Computed values

According to DFT-LDA, GeSiN2O [Cc] has a cell volume per atom of 12.7 Å^3/atom.
At the GGA-PBEsol level, SnTi₂Si₃O₁₂ [P1] shows a cell volume per atom of 15.5 Å^3/atom.
According to GGA-PBE, Zn₂Sc [I4₁/amd] has a cell volume per atom of 17.3 Å^3/atom.
At the SevenNet-0 (machine-learned potential) level, FeB [Pnma] shows a cell volume per atom of 8.0 Å^3/atom. Experiment gives it a volume of 8.23 Å³/atom (300 K, diffraction).
According to PET-OMat-S (machine-learned potential), NiMnAs₂O₆ [R3m] has a cell volume per atom of 12.8 Å^3/atom.
According to rev-vdW-DF2, Sb₃GaSe₄Te₂ [Cm] has a cell volume per atom of 27.8 Å^3/atom.
At the rev-vdW-DF2 level, W₄S₃Se₄Te [Cm] shows a cell volume per atom of 20.3 Å^3/atom.
According to MACE-MPA-0 (machine-learned potential), CoRh [C2/m] has a cell volume per atom of 12.8 Å^3/atom.